| crystal | symmetry | case | functional | remark | result | experiment |
|---|---|---|---|---|---|---|
| Cd3HgSn4Se4 | P3m1 | - | LDA | - | density of states within about 0.4 eV of the Fermi energy 0.325 states/eV per atom | - |
| SOCl2 (sulfurous dichloride) | P2_1/m | at 4 GPa | r²SCAN+D3(BJ) | - | longest Cl bond length in the first coordination shell 2.104 angstrom; volume change -20.37 % | - |
| Cu3ScAl2O6 | C2/m | - | HLE16 | doubtful | harmonic average of the effective mass of holes over crystal directions 2.765 m_0 | - |
| InNbO4 (indium niobate) | Pnc2 | +1.2% biaxial strain in the (001) plane | PBEsol | - | cell volume per atom 12.2 Å³/atom | unstrained InNbO4 (P2/c): volume 11.96 Å³/atom (diffraction) |